Calculated properties

[PET-OMAD-S (machine-learned potential)] Ca4NSbBr2 [I-4m2]: volume per atom = 25.7 Å³ per atom
[DFT (PBE)] AuSn [R-3m]: volume per atom = 24.1 Å³ per atom; vs experiment: AuSn (P63/mmc): volume = 22.35 Å³/atom (diffraction)
[DFT (PBE)] TiNbO4 [P-4m2]: DOS within ~0.2 eV of EF = 0.652 states/eV per atom, spin polarization P close to the Fermi level = 89.50 %, largest on-site spin moment = 0.481 Bohr magnetons
[DFT (LDA)] ordered In0.2Ga0.8N [R3m]: lattice parameter along the a axis = 3.217 Å, lattice parameter c = 39.70 Å, density ρ = 6.493 g/cm3, mean nearest-neighbor separation = 1.939 Å
[DFT (r2SCAN)] Zn3S2Se [Cm]: lattice parameter along the a axis = 14.37 Å, b = 3.871 Å, lattice parameter c = 9.231 Å, density ρ = 4.558 g/cm3, mean nearest-neighbor separation = 2.351 Å, angle β between the conventional lattice vectors a and c = 105.7 degrees
[DFT (PBEsol)] In2Au2O3Se3 [C2]: ΔHf = -0.52 eV atom⁻¹
[DFT (PBE)] CdZn5S5Se [P3m1], +1.6% (10-10) biaxial strain: E(ε) − E(0) = 3.683 meV per atom, average in-plane stress (tensile positive) = 1.789 GPa
[CHGNet 0.3.0 (machine-learned potential)] MgCd3Zn4O8 [P3m1], +0.75% (0001) biaxial strain: E(ε) − E(0) = 0.688 meV per atom, average in-plane stress (tensile positive) = 0.977 GPa